First-principles data

| Formula | Space group | Case | Method | Remark | Result | expt. |
|---|---|---|---|---|---|---|
| ScAl3S4F4 | No. 156 | - | SevenNet-0+D3(BJ) (machine-learned potential) | - | volume 20.8 Å3/atom | - |
| WMo2TaSe8 | No. 156 | - | HSE06+D3(BJ) | - | formation enthalpy -0.76 eV per atom | - |
| Pt3ZnPbSb | No. 8 | - | HSE | doubtful: it includes the strain energy of another functional's geometry | energy relative to the Amm2 ordering -9.975 meV per atom | - |
| Cu2HgSiSeS2Te | No. 8 | - | HSE | - | unit-cell edge length a 8.175 Å; b 8.068 Å; c-axis lattice parameter 6.754 Å; density 5.786 g/cm^3; average nearest-neighbour interatomic distance 2.317 Å; β (conventional cell) 126.2 ° | - |
| IrNi3Co6Al2 | No. 156 | same cell size and shape as IrNi3Ag6Al2 | GGA-PBEsol | - | DOS near EF (about ±0.4 eV) 1.377 states/eV per atom; spin polarization around the Fermi energy -63.10 %; largest atomic spin magnetic moment 1.961 μB | - |
| La4AsSe3 | R-3m | - | r²SCAN | doubtful: the k-mesh, or the interpolation on it, may be too coarse | DOS near EF (about ±0.2 eV) 0.461 states/eV per atom | - |
| W5Mn3 | I4/mmm | - | MACE-MPA-0 (machine-learned potential) | - | C44 106.7 GPa; Hill-averaged Poisson ratio 0.332; longitudinal wave velocity of the polycrystalline aggregate 4.723 km/s; vt (polycrystal) 2.367 km/s; Debye temperature derived from elastic moduli 326.1 K | - |
| xenon | No. 229 | at p = 2 GPa | HSE06+D3 | - | electron effective mass 0.34 mₑ | - |
| ordered Zn4Al0.5Ga0.5 | No. 12 | -1.5% (001) biaxial strain | HISS | - | volume 15.2 Å3/atom | - |
| BeHgMgS3 | No. 44 | - | r²SCAN | - | volume 20.6 Å3/atom | - |
| Pd2Al | No. 194 | - | MACE-MPA-0 (machine-learned potential) | - | formation enthalpy -0.78 eV per atom | - |
| C6H6 | Pbca | +1.5% biaxial strain in the (010) plane | r2SCAN+rVV10 | - | theoretical minimum direct band gap 4.669 eV | unstrained C6H6 (Pbca): band gap = 7.6 eV (lower end of the quoted range of measured gaps) |
| CaFeNiSi2 | I-4m2 | -3% biaxial strain in the (001) plane | LDA | - | theoretical energy gap 0.00 eV | - |
| Ru3PtNi2 | No. 65 | - | GGA-PBEsol | - | formation enthalpy 0.15 eV per atom | - |
| RbBeSb | No. 194 | - | r²SCAN | - | electron effective mass 0.38 mₑ | - |
| ordered Ge1.5Si1.5N4 | No. 146 | uniaxial strain ε = +3% along [0001] | GLLB-SC | - | electron effective mass 0.33 mₑ | - |